Computed values

Y3Co2Pb3 (C2/m) by DFT-PBEsol => formation energy -0.3 eV per atom
CsAgS3 (C2/c) by revM06 => calculated smallest direct gap 4.252 eV
Sn3Cd4Se2Te5 (R3m, no. 160) by DFT-r2SCAN (remark: doubtful: it includes the strain energy of another functional's geometry) => formation energy -0.4 eV per atom
intermetallic PdSn4 (Ccce, no. 68), +2% [100] uniaxial strain by DFT-PBEsol => volume 24 Å³ per atom; vs experiment: unstrained PdSn4 (Ccce): volume = 23.55 Å³/atom (diffraction)
C18H15IF3NO (P1, no. 1) by rVV10 (remark: doubtful: the cell isn't fully relaxed) => electron effective mass 2.55 electron masses
LiGe2P3 (Cc, no. 9) by PBEsol+D3(BJ) (remark: doubtful: it includes the strain energy of another functional's geometry) => formation energy -0.1 eV per atom
ordered ZnSe0.25Te0.5S0.25 (Cm, no. 8), +0.8% [001] uniaxial strain by SG4 => calculated band gap 0.9 eV
intermetallic WCo2Zn (P4/mmm, no. 123), biaxial ε∥ = -2.4%, (001) plane by DFT-r2SCAN => strain normal to the (001) plane 3.099 %